With DFT-PBEsol, we obtain for Ag2Au in I4/mmm (+1% biaxial strain in the (001) plane) a lowest optical-branch frequency at the BZ center (negative for an imaginary mode) of 88.02 cm⁻¹.
Calculations on BaCoAsO6 in P312 with hybrid DFT (HSE06) yield a net magnetization of 0.2 Bohr magnetons per atom.
Calculations on Cs3BO3 in P63/m with DFT-PBEsol (remark: without LO-TO splitting) yield a top zone-centre optical mode of 1191 cm⁻¹.
Calculations on TiAg2Sb in P4/mmm with hybrid DFT (HSE06) yield a V/N of 19 A^3/atom.
With DFT (r2SCAN), we obtain for B1 PbS ((111)-plane biaxial strain: +2%) a lowest optical-branch frequency at the BZ center (negative for an imaginary mode) of -40.80 cm⁻¹.
Calculations on Sn2Ge5C in Cmm2 (+0.8% biaxial strain in the (100) plane) with DFT (r2SCAN) yield a lowest optical-branch frequency at the BZ center (negative for an imaginary mode) of 69.10 cm⁻¹.
In the lab, unstrained MgLa2SnO6 (P21/c) shows a highest zone-centre phonon of 668.6 cm⁻¹ (powder, Raman). Calculations on MgLa2SnO6 in R-3 (+2.4% uniaxial deformation along [0001], cell otherwise fixed) with PET-OMAD-S+D3(BJ) (machine-learned potential) (remark: without LO-TO splitting) yield a top zone-centre optical mode of 623 cm⁻¹.
Calculations on TiWSSe3 in P3m1 with DFT-PBEsol yield a density of electronic states g(E) within roughly 0.2 eV on either side of the Fermi level of 0.322 states/eV per atom.
Calculations on CsRbMg2Sb2 in P4mm with DFT-PBEsol (remark: doubtful) yield a static ε_r of 13.
With DFT (r2SCAN), we obtain for Zr2Pt2AlSb in I-42d (keeping the Zr2Ni2AlSb lattice) (remark: without LO-TO splitting) a top zone-centre optical mode of 368 cm⁻¹.
With DFT-PBEsol, we obtain for Mg2Y2Cu2As3P in Cm a polycrystalline shear wave velocity of 2.936 km s⁻¹ and a Debye temperature (elastic) of 360.6 K.
Calculations on Ba3Cu2O5 in Immm with DFT (r2SCAN) yield a formation energy of -2.0 eV per atom.